Simulation summary

Crystal & Space group & System & Theory & Remark & Result & measured \\
\hline
ordered Ge0.0625Si0.9375 & Amm2 & -0.8% (010) biaxial strain & PBEsol & - & volume 20 Å³/atom & - \\
Li2H6SeSO10 & P1 & +1.6% (010) biaxial strain & PBEsol & - & lattice constant a 5.448 Å; lattice constant b 5.446 Å; lattice constant c 7.736 Å; density 2.391 g/cm³; mean distance to the nearest neighbour 1.327 Å; shortest distance from Se to its first shell of neighbours 1.634 Å & - \\
RuNi & Pm-3m & - & WC & - & density of states within about 0.2 eV of the Fermi level 1.216 states/eV per atom; mean Fermi velocity 3.969 10⁵ m/s & - \\
NaLaHf2O6 & I-42m & uniaxially strained by -1% along [001] & PBEsol & - & lattice constant a 5.648 Å; lattice constant c 8.154 Å; density 7.851 g/cm³; mean distance to the nearest neighbour 2.146 Å; shortest distance from O to its first shell of neighbours 2.039 Å; longest distance from O to its first shell of neighbours 2.066 Å & - \\
L10 NiFe & - & +3.6% shear deformation between [110] and [001] & PBEsol & - & lowest optical phonon at the zone centre (negative if imaginary) 206.9 cm⁻¹ & - \\
LaYCr2O6 & P4/mmm & - & LDA & not the ground state; doubtful: it includes the strain energy of another functional's geometry & energy of formation -2.9 eV/atom & - \\
ZrSnSe2Te2 & P2/m & constrained to the ZrPtSe2Te2 lattice & r2SCAN+rVV10 & - & theoretical band gap 0.0 eV & - \\
NiClI & - & free-standing 2D crystal, +1% in-plane biaxial strain & HSE03 & - & largest spin moment on one atom 1.536 μB & - \\
Ba2TiO4 & I4/mmm & constrained to the Sr2TiO4 lattice & PBEsol & - & bulk modulus 212 GPa & - \\
TiSi3O8 & Cmmm & - & PET-OMAD-S (machine-learned potential) & - & volume 8 Å³/atom & - \\
Al3PAs2 & Imm2 & - & SevenNet-l3i5 (machine-learned potential) & without LO-TO splitting & top optical phonon 406 cm-1 & - \\
YScGaN3 & P3m1 & - & PBEsol & - & hole mass (harmonic mean over directions) 0.607 m_e & - \\
Ru2Ni & P4/nmm & +2% (100) biaxial strain & vdW-DF & - & theoretical band gap 0.0 eV & - \\
cubic CaHfO3 & - & - & PBE0 & - & theoretical band gap 6.1 eV & - \\
Na2Li2TeSe3 & P3m1 & external pressure of 1 GPa & PET-MAD-S 1.6 (machine-learned potential) & - & volume 23 Å³/atom & - \\
SrSnO3 & P4/mbm & - & MACE-MPA-0 (machine-learned potential) & - & volume 14 Å³/atom & SrSnO3 (Pnma): volume = 13.13 Å³/atom (diffraction) \\